ScZn2Al [P4/mmm]; PET-OMat-S (machine-learned potential); shear modulus (Hill average) 48.00 GPa; Young's modulus (Hill average) 119.7 GPa; elastic constant C11 142.0 GPa; elastic constant C12 19.85 GPa; elastic constant C13 68.80 GPa; elastic constant C33 112.4 GPa
orthorhombic Hf₄SrBa₃O₁₂ [Amm2], under biaxial strain of +2.4% in the (001) plane; vdW-DF3-opt1; theoretical smallest direct gap 3.586 eV
orthorhombic NaRb₂CsF₄ [Imm2]; r2SCAN+D3(BJ) (remark: without LO-TO splitting); top optical phonon 330 cm-1
tetragonal Ca₂RbCsP₂ [P4mm]; DFT (PBEsol); theoretical smallest direct gap 1.808 eV
orthorhombic Pd₅Mg [Cmmm], under biaxial strain of +2.4% in the (001) plane; EAM (force field); lowest optical phonon at the zone centre (negative if imaginary) 82.82 cm⁻¹
Zn2BiSbO6 [R-3]; SevenNet-0 (machine-learned potential); energy of formation -1.40 eV/atom
monoclinic Co₃FeCa₂Si₂P₂ [C2], under biaxial strain of +2.4% in the (001) plane, other dimensions fixed; mTASK; density of states within about 0.2 eV of the Fermi level 0.431 states/eV per atom
α-quartz germanium oxide [P3₁21], under biaxial strain of +3% in the (0001) plane; DFT (PBEsol); lowest optical phonon at the zone centre (negative if imaginary) 103.8 cm⁻¹; mean electronic relative permittivity 3.123; long-wavelength refractive index (mean over directions) 1.767; birefringence (extraordinary less ordinary index) 0.015; vs measured: unstrained GeO2 (P42/mnm): electronic permittivity = 4.1 (in the basal plane); unstrained GeO2 (hexagonal, P3121): refractive index = 1.71, size of the birefringence = 0.04
monoclinic PtLi₂Cs₂O₄ [C2/m]; r2SCAN+D3(BJ)-ATM; lowest optical phonon at the zone centre (negative if imaginary) 55.61 cm⁻¹
orthorhombic TaTi₅ [Cmmm]; DFT (PBEsol); density 6.981 g/cm³; mean distance to the nearest neighbour 2.774 Å; lattice constant a 4.516 Å; lattice constant b 13.49 Å; lattice constant c 3.282 Å; mean distance from the Ta site to its 8 nearest neighbours 2.782 Å
orthorhombic In₂NaI₃ [Immm], under biaxial strain of -3% in the (010) plane; DFT (LDA); mean electronic relative permittivity 7.723; long-wavelength refractive index (mean over directions) 2.779
orthorhombic Bi₄CaSr₃K₂Rb₂ [Fmm2]; DFT (PBEsol); shear modulus (Hill average) 6.78 GPa; Young's modulus (Hill average) 17.64 GPa; Poisson's ratio (Hill average) 0.302; longitudinal speed of sound in a polycrystal 2.350 km/s; transverse speed of sound in a polycrystal 1.252 km/s
orthorhombic AgYBaSe₃ [Cmcm]; GAM; volume 29.2 Å³/atom; vs measured: volume = 26.36 Å³/atom (diffraction)
monoclinic V₂SnO₆ [C2/c]; DFT (r2SCAN); theoretical smallest direct gap 0.510 eV
NaGeSb [P63mc]; DFT (PBEsol); lowest optical phonon at the zone centre (negative if imaginary) 33.10 cm⁻¹
cubic GaAl₃ [Pm-3m]; DFT (PBEsol); bulk modulus 75 GPa
tetragonal Li₆SbAs [P4/nmm], 2/2 SL; DFT (r2SCAN); hole mass (harmonic mean over directions) 0.338 m_e
tetragonal SnPtRuSc [I-4m2]; PET-MAD-S 1.6 (machine-learned potential); shear modulus (Hill average) 71.47 GPa; Young's modulus (Hill average) 186.7 GPa; elastic constant C11 231.1 GPa; elastic constant C12 117.4 GPa; elastic constant C13 130.2 GPa; elastic constant C33 228.8 GPa
tetragonal AlInPAs [P-4m2]; DFT (PBEsol); energy of formation -0.33 eV/atom
tetragonal Zr₂NbCN₂ [I4mm]; PET-OMAD-S (machine-learned potential); shear modulus (Hill average) 146.1 GPa; Young's modulus (Hill average) 366.2 GPa; elastic constant C11 429.6 GPa; elastic constant C12 212.8 GPa; elastic constant C13 106.6 GPa; elastic constant C33 512.7 GPa
Cu2MnI4 [I-42m]; hybrid DFT (HSE06); volume 33.6 Å³/atom
Sr2HfZrO6 [I4/m]; DFT (LDA); hole mass (harmonic mean over directions) 2.387 m_e
Pt2CuZn5 [I4/mmm]; vdW-DF-cx; volume 13.5 Å³/atom
orthorhombic AlIn₃As₄ [Pmm2]; DFT (PBEsol); lowest optical phonon at the zone centre (negative if imaginary) 47.45 cm⁻¹; mean lattice thermal conductivity at 300 K 13.36 W/(m K); mean lattice thermal conductivity at 300 K with a single isotope of each element 13.37 W/(m K)
tetragonal Al₄InN₅ [I-4m2]; r2SCAN+D3(BJ); static permittivity 8.9
orthorhombic Au₈WMo [Cmmm]; HSE03; density of states within about 0.2 eV of the Fermi level 0.403 states/eV per atom
hexagonal Be₃Ca [P6₃/mmc]; PET-OMAD-S (machine-learned potential) (remark: doubtful: the cell and its end members may not have kept one structure); energy of mixing from Be and Ca in the P63/mmc structure 240.9 meV/atom
fluorite-type silicon(IV) oxide; DFT (PBEsol); density 4.245 g/cm³; mean distance to the nearest neighbour 1.969 Å; lattice constant a 4.547 Å; shortest distance from Si to another atom 1.969 Å; vs measured: SiO2 (hexagonal quartz-like): density = 2.65 g/cm³
trigonal PbCd₃STe₃ [P3m1]; hybrid DFT (HSE06); theoretical band gap 1.23 eV
α-PdTi, under biaxial strain of +2.4% in the (100) plane; HSE12; lowest optical phonon at the zone centre (negative if imaginary) 73.01 cm⁻¹
rhombohedral LiScSSe [R3m]; hybrid DFT (HSE06); theoretical smallest direct gap 3.243 eV
cubic perovskite strontium ferrate(IV); PBEsol+DMFT; largest lasting moment of a d shell in the paramagnet 3.702 μB; largest instantaneous moment of a d shell 3.869 μB